Simulation summary

With PBEsol, we obtain for ordered Ga0.4Al0.6P (R3m) (at p = 4 GPa) a V/N of 19.5 Å3/atom.

With r²SCAN, we obtain for CsIrS2 (R3m) a V/N of 22.5 Å3/atom.

Calculations on AlB4N5 (R3m) (+1% biaxial strain in the (0001) plane) with GFN1-xTB (tight binding) yield a V/N of 7.0 Å3/atom.

Calculations on double perovskite MgLa2GeO6 (+1% uniaxial deformation along [11-20]) with PBEsol yield a V/N of 11.7 Å3/atom.

Calculations on La2PtAgZn4 (Amm2) with BLYP yield a V/N of 22.1 Å3/atom.

With r2SCAN+rVV10, we obtain for MgCuAl (Imma) a V/N of 15.5 Å3/atom.

Calculations on ordered Hf0.5Zr0.5S1.5Se0.5 (Pm) (-2% uniaxial deformation along [001]) with rVV10 yield a V/N of 23.5 Å3/atom.

Calculations on KCl (P63/mmc) with PBEsol yield a V/N of 37.6 Å3/atom. As measured, KCl (Fm-3m) has a volume of 30.94 Å³/atom (diffraction).